Calculated properties

Within r²SCAN, EuAu (Cmcm) (-1.6% (001) biaxial strain) is found to have an average DOS within approximately ±0.2 eV of the Fermi level of 1.278 states/eV per atom, an average band velocity magnitude at EF of 2.462 10⁵ m/s, a spin polarization near the Fermi level of 58.92 %, a maximum local spin moment of 6.565 μB, an elastic strain energy of 3.466 meV per atom and a ⟨σ∥⟩ (tension positive) of -1.134 GPa. Cu4GeSb3 (Pm-3m) was studied in PBEsol, where its calculated band gap Eg equals 0.00 eV. TaTiW2 (Fm-3m) was studied in r²SCAN, where its cell length a equals 6.404 angstrom, its mass density equals 15.09 g/cm³ and its average nearest-neighbour interatomic distance equals 2.773 angstrom. Within PBEsol+DMFT, V4FeSe4 (I4/m) (in the unit cell of V4FeS4) is found to have a calculated band gap Eg of 0.00 eV. Within optB88-vdW, InSeI (indium selenide iodide) (P3m1) (in the unit cell of InSeBr) is found to have a hole effective mass (harmonic mean over directions) of 0.540 m₀. Within MS0, Co2O (Pnnm) (on the lattice of Co2N) (remark: doubtful: the cell isn't fully relaxed) is found to have a magnetic moment of 1.35 μB/atom. Pb4SnSe3Te2 (I4mm) (+1% biaxial strain in the (001) plane) was studied in HSE06, where its volume equals 31.8 Å^3/atom. Within r²SCAN, AlB3As4 (R3m) (+3% uniaxial strain along [1-100], other dimensions held) is found to have an elastic strain energy of 9.953 meV per atom and a uniaxial stress (tension positive) of 6.553 GPa. Within MACE-MPA-0 (machine-learned potential), V2Rh2GaAl (P-6m2) (remark: without LO-TO splitting) is found to have a highest phonon wavenumber at q = 0 (without LO–TO splitting) of 304 cm⁻¹. Within r²SCAN, Ca6AlSnO2 (Fm-3m) is found to have a cell length a of 9.652 angstrom, a mass density of 3.088 g/cm³, an average nearest-neighbour interatomic distance of 2.613 angstrom, a shortest center-to-vertex distance in the Sn coordination polyhedron of 3.413 angstrom and a maximum distance from Sn to its first-shell neighbors of 3.413 angstrom. Within r²SCAN, Sc2MnNi3 (Cmmm) (uniaxial [001] strain of +1.6%, laterally clamped) is found to have an average DOS within approximately ±0.2 eV of the Fermi level of 0.693 states/eV per atom, a spin polarization near the Fermi level of -26.38 % and a maximum local spin moment of 3.783 μB. Co2NiGe (P4/mmm) was studied in r²SCAN, where its volume equals 11.3 Å^3/atom. Within LDA, C12H8Br2CuN4 (P-1) is found to have a magnetic moment of 0.04 μB/atom. NaLiGeTeO6 (R3) (in the unit cell of NaLiTiTeO6) was studied in PBEsol, where its calculated minimum direct band gap equals 2.944 eV. Within PBEsol, CsHgAs3O6 (R3) (remark: doubtful: two programs disagree under PBEsol) is found to have a conduction-band effective mass of 1.00 m₀. Within HSE06, Sr3MgFe2O9 (P3m1) (remark: doubtful: two programs disagree under PBEsol) is found to have a calculated band gap Eg of 1.24 eV. Nb2SSeTe2 (P3m1) (P3m1 ordering, 4% unlike pairs) was studied in vdW-DF3-opt1 (remark: doubtful: it includes the strain energy of another functional's geometry), where its configurational energy relative to the ordered P3m1 structure containing 8% unlike pairs equals 12.97 meV per atom. Within rev-vdW-DF2, SrLi2Au2Al2 (R-3m) is found to have a volume of 20.9 Å^3/atom. Ru2NiCu5 (P3m1) was studied in r²SCAN+rVV10, where its average DOS within approximately ±0.2 eV of the Fermi level equals 0.768 states/eV per atom. Ti3Pt4Bi4 (I-42m) was studied in PET-OMAD-S (machine-learned potential) (remark: without LO-TO splitting), where its highest phonon wavenumber at q = 0 (without LO–TO splitting) equals 245 cm⁻¹. Fe3PtNi4 (C2/m) (-4.5% biaxial strain in the (010) plane, other dimensions held) was studied in HSE06, where its average DOS within approximately ±0.2 eV of the Fermi level equals 0.242 states/eV per atom, its spin polarization near the Fermi level equals -23.81 % and its maximum local spin moment equals 3.282 μB. Within LDA, Rb2Pt3S4 (Fmmm) (-3% (001) biaxial strain) is found to have a volume of 22.6 Å^3/atom. Experiment gives unstrained Rb2Pt3S4 (Fmmm) a volume of 25.59 Å³/atom (diffraction). Within v2-sregTM, ZrTeSe4 (C2/m) is found to have a conduction-band effective mass of 0.18 m₀. Ni5Sn2 (P4/mmm) (in the unit cell of Pt5Sn2) was studied in PBEsol, where its elastic stiffness coefficient c33 equals 54.76 GPa, its elastic stiffness coefficient c44 equals 27.36 GPa, its Poisson's ratio νH in the Hill approximation equals 0.177, its longitudinal wave velocity of the polycrystalline aggregate equals 2.884 km s⁻¹, its transverse acoustic velocity vT in polycrystalline form equals 1.807 km s⁻¹ and its Debye temperature ΘD from the average sound velocity equals 229.1 K. Within PBEsol, Ca2GeF8 (C2/m) is found to have an E_form of -3.28 eV/atom. Within HSE06, Ba3ZnO4 (Amm2) is found to have a conduction-band effective mass of 0.43 m₀. Within SevenNet-l3i5 (machine-learned potential), PuZn2 (P6/mmm) (remark: doubtful: it relaxed to a cell whose proportions differ from the given one's by over 8%) is found to have a volume of 19.2 Å^3/atom. Measurements on PuZn2 (Fd-3m) find a volume of 19.47 Å³/atom (diffraction). Within r²SCAN+rVV10, 1T-hafnium(IV) sulfide is found to have a calculated band gap Eg of 1.35 eV. Experimentally, HfS2 (P-3m1) has a band gap of 2.0 eV (indirect). Within SCAN+rVV10, HfTiSi (P4/nmm) is found to have an average DOS within approximately ±0.2 eV of the Fermi level of 0.770 states/eV per atom. Na2CoSe2 (Ibam) (spiral order, spins rotating in 120° steps) was studied in LDA, where its magnetic moment equals 0.00 μB/atom. Within PBEsol, CoAgCu3 (R3m) (-3% (0001) biaxial strain) (remark: doubtful: two programs disagree under PBEsol) is found to have an elastic strain energy of 26.14 meV per atom. Ta3Cr2Mo4 (P-3m1) (+0.75% uniaxial strain along [1-100]) was studied in r²SCAN, where its average strain perpendicular to the loading direction equals -0.258 %.